Calculated properties

CsIBr2 (Pnma) / r²SCAN+rVV10 / E_f -1.14 eV/atom
CoLi2F4 (C2/m) / r²SCAN+U / E_f -2.80 eV/atom
Sc3SnC (Pm-3m) / r²SCAN+rVV10 / E_f -0.92 eV/atom
SnRh4Mn2Ge (R-3m) / r²SCAN / E_f -0.58 eV/atom
GaInBa (C2/m) / r²SCAN / E_f -0.58 eV/atom
NbSr2O4 (I4/mmm) / r²SCAN+rVV10 / E_f -3.10 eV/atom
Au3Rb3As2 (R-3m) / r²SCAN / E_f -0.58 eV/atom
OsMnAs (P-62m) / r²SCAN / E_f -0.09 eV/atom
TlBa2TeO6 (R-3) / r²SCAN / E_f -1.98 eV/atom
bismuth chloride (P-3) / r²SCAN+rVV10 / E_f -1.22 eV/atom [measured: BiCl3 (phase not stated): formation enthalpy = -379.1 kJ/mol (298 K)]
MoO3·2H2O (P1) / r²SCAN+rVV10 / E_f -1.46 eV/atom [measured: H2MoO4(H2O) (P21/c): formation enthalpy = -1360 kJ/mol (298 K, yellow form)]
Al2CaTe4 (R-3m) / r²SCAN+rVV10 / E_f -0.85 eV/atom
MgPbSe2 (R-3m) / rev-vdW-DF2 / E_f -0.89 eV/atom
lithium amide (P2/c) / r²SCAN+rVV10 / E_f -0.57 eV/atom [measured: LiNH2 (I-4): formation enthalpy = -179.5 kJ/mol (single crystal, 298 K)]
LaAgI4O12 (Cc) / r²SCAN+rVV10 / E_f -0.91 eV/atom
Sr2AuH2I (P4mm) / r²SCAN / E_f -0.97 eV/atom
Ac2SrTe3S3 (Pmmn) / r²SCAN+rVV10 / E_f -1.90 eV/atom
GaZnCuSc (F-43m) / r²SCAN / E_f -0.35 eV/atom
SrAlSi (P-6m2) / r²SCAN / E_f -0.47 eV/atom
Rb2Pd3S4 (Fddd) / HSE06 / E_f -0.89 eV/atom
ScHO (P21/c) / r²SCAN / E_f -2.36 eV/atom
In3Ca (Pm-3m) / r²SCAN / E_f -0.42 eV/atom
B4COCl6 (R3m) / HSE06+D3 / E_f -0.77 eV/atom
cubic perovskite CuLaO3 / r²SCAN / E_f -2.25 eV/atom
ordered Hf0.75Ti0.25O2 (Fmm2) / r²SCAN / E_f -3.65 eV/atom
MgCa2N (R-3m) / r²SCAN+rVV10 / E_f -0.66 eV/atom
AuNaSe (I4/mmm) / r²SCAN+rVV10 / E_f -0.60 eV/atom
β-gallium oxyhydroxide (Pmn21) / r²SCAN+rVV10 / E_f -1.77 eV/atom [measured: GaO(OH) (Pnma): formation enthalpy = -705.1 kJ/mol (powder, from solubility measurements and heat-capacity entropy)]
HfAuAl (P-6m2) / r²SCAN / E_f -0.60 eV/atom
BiKF4 (Pmmn) / r²SCAN / E_f -2.77 eV/atom
Pd2BaGe2 (I4/mmm) / r²SCAN / E_f -0.69 eV/atom
Ag2MoO6Te (R3) / r²SCAN / E_f -1.17 eV/atom